Computed values

At the r2SCAN+D4 level, CaZn3SeTe3 (R3m) (at 6 GPa) shows a calculated direct band gap of 2.199 eV. According to DD-RSH-CAM, Sr3V2O8 (R-3m) has a calculated direct band gap of 7.463 eV. When it is measured, the optical gap is 3.75 eV (powder, diffuse reflectance edge).